Calculated properties

CoPd2Ni6 (C2/m); r²SCAN; density of states within about 0.2 eV of the Fermi level 1.007 states/eV per atom; spin polarisation near the Fermi level -75.51 %; largest spin moment on one atom 2.089 μB
ScC2 (C2/m); HSE (remark: doubtful: it includes the strain energy of another functional's geometry); formation energy -0.4 eV per atom
MgSe2 (Pnnm); DFT-LDA; calculated band gap 1.0 eV
Cr2MoCo5 (Cmmm); WC; density of states within about 0.2 eV of the Fermi level 1.215 states/eV per atom
ZrS2I2 (P-1), biaxially strained by +1.5% in the (001) plane, cell otherwise fixed; HSE06+D3; calculated smallest direct gap 2.213 eV; energy relative to the unstrained cell 2.726 meV/atom; mean in-plane stress, positive in tension 0.932 GPa
Cd3Zn2SSe4 (R3m); MACE-MPA-0 (machine-learned potential) (remark: without LO-TO splitting); highest zone-center phonon frequency 266 cm⁻¹
TiNbV2N4 (P4/mmm), (110) plane strained biaxially by -2%; GFN1-xTB (tight binding); energy relative to the unstrained cell 3.644 meV/atom; mean in-plane stress, positive in tension -5.289 GPa
MgCN2 (magnesium carbodiimide) (R-3m), [0001] axis strained uniaxially by -2%; HSE; lattice constant a 3.297 Å; lattice constant c 13.81 Å; density 2.466 g/cm³; mean distance to the nearest neighbour 1.460 Å; shortest distance from N to its first shell of neighbours 1.216 Å; longest distance from N to its first shell of neighbours 1.216 Å [measured: unstrained MgCN2 (R-3m): a = 3.273, c = 14.128 Å (powder X-ray diffraction)]
Pb3SnSeTe3 (R3m); DFT-LDA; volume 30 Å³ per atom
Ca3Mn2FeO9 (P3m1); MACE-MPA-0 (machine-learned potential); volume 11 Å³ per atom
CsLiTeBr4Cl2 (C2), external pressure of 2 GPa; r²SCAN; volume 33 Å³ per atom
rhombohedral Al4C3 (R-3m); DD-RSH-CAM; calculated band gap 2.3 eV [measured: band gap = 3.0 eV (approximate value)]
MgSnTe2 (P4/nmm); DFT-LDA (remark: doubtful: it includes the strain energy of another functional's geometry); formation energy -0.6 eV per atom
CrNi3Te4 (R3m), spins 120° spiral; GGA-PBEsol; lattice constant a 7.919 Å; lattice constant c 9.717 Å; density 6.972 g/cm³; mean distance to the nearest neighbour 2.459 Å
Al4B2N2As3P (P1), external pressure of 15 GPa; HSE; calculated smallest direct gap 0.654 eV; median energy of the optical transitions 6.285 eV
Mn3Co4 (I4mm); PET-OMat-S (machine-learned potential); lowest optical phonon at the zone centre (negative if imaginary) 120.1 cm⁻¹
α-GeSe (Pnma), +1.5% uniaxial strain along [010]; DFT-LDA (remark: doubtful); hole mass (harmonic mean over directions) 0.419 m_e
antiperovskite Ti3AlN, +3.6% axial strain along [001] at fixed cross-section; HSE; calculated band gap 0.0 eV
Nb8Ru (I4/mmm); PET-MAD-S 1.6 (machine-learned potential) (remark: without LO-TO splitting); highest zone-center phonon frequency 234 cm⁻¹
Tl2O6BrCl (R3m); MACE-MPA-0 (machine-learned potential); elastic constant C44 6.24 GPa; Poisson's ratio (Hill average) 0.322; longitudinal speed of sound in a polycrystal 2.302 km/s; transverse speed of sound in a polycrystal 1.180 km/s; elastic Debye temperature 144.9 K
GeSnSTe (P4/mmm); r²SCAN; lattice constant a 4.248 Å; lattice constant c 5.835 Å; density 5.535 g/cm³; mean distance to the nearest neighbour 2.918 Å; shortest distance from Sn to its first shell of neighbours 2.918 Å; longest distance from Sn to its first shell of neighbours 3.004 Å
In2Ga3P4Sb (R3m); r²SCAN; volume 24 Å³ per atom
Sr2IrPt3Al4 (P-4m2); r²SCAN; lattice constant a 4.320 Å; lattice constant c 10.39 Å; density 9.083 g/cm³; mean distance to the nearest neighbour 2.680 Å
Sr2ZrO2Se2 (I4/mmm); GGA-PBEsol; calculated smallest direct gap 1.683 eV